At the vdW-DF-cx level, InGe (P6$_3$/mmc) (remark: doubtful: it includes the strain energy of another functional's geometry) shows a formation energy of 0.2 eV per atom. According to GGA-PBEsol, ordered NiGe$_{0.375}$Si$_{0.625}$ (Pm) has a formation energy of -0.5 eV per atom. At the r²SCAN level, a freestanding sheet of bismuth selenide (remark: doubtful: it includes the strain energy of another functional's geometry) shows a formation energy of -0.4 eV per atom. According to PBE+U, VPbGe$_2$O$_7$ (Ama2) has a formation energy of -2.1 eV per atom. At the LDA level, TiSrO$_2$Se (Pmm2) shows a formation energy of -2.6 eV per atom. At the SevenNet-0 (machine-learned potential) level, AlBiPAs (Pmm2) shows a formation energy of -0.2 eV per atom. At the GGA-PBE level, Ni$_3$Co$_2$Si$_{10}$ (C2/m) shows a formation energy of -0.4 eV per atom. At the MACE-MPA-0 (machine-learned potential) level, SnGe$_2$S$_3$ (C2/m) shows a formation energy of -0.3 eV per atom. According to LDA, ordered W$_{0.75}$Mo$_{0.25}$O$_3$ (I4mm) has a formation energy of -2.4 eV per atom. Experiment gives LuPO4 (I41/amd) a formation enthalpy of -1956 kJ/mol (powder, 298.15 K, oxide-melt solution calorimetry). At the PBE+D3(BJ) level, zircon-type LuPO4 (I41/amd) (remark: doubtful: it includes the strain energy of another functional's geometry) shows a formation energy of -3.0 eV per atom. According to GGA-PBE, V$_2$NiS$_4$ (C2/m) has a formation energy of -0.8 eV per atom. At the AM05 level, Cu2TeSe (P-6m2) shows a formation energy of 0.1 eV per atom. As measured, CuCl2 (C2/m) has a formation enthalpy of -220 kJ/mol (298 K). At the LDA level, copper(II) chloride (Fm$\bar{3}$m) shows a formation energy of -0.4 eV per atom. As measured, GeO2 (P42/mnm) has a formation enthalpy of -580.1 kJ/mol, or -2.004 eV/atom (298.15 K). According to PW91, rutile GeO2 (P42/mnm) has a formation energy of -1.6 eV per atom. According to GGA-PBE, Sc2InGaO6 (R3) (R3 order with 12% unlike pairs) has a formation energy of -2.6 eV per atom. According to LDA, Ga4N (P-43m) has a formation energy of 0.1 eV per atom.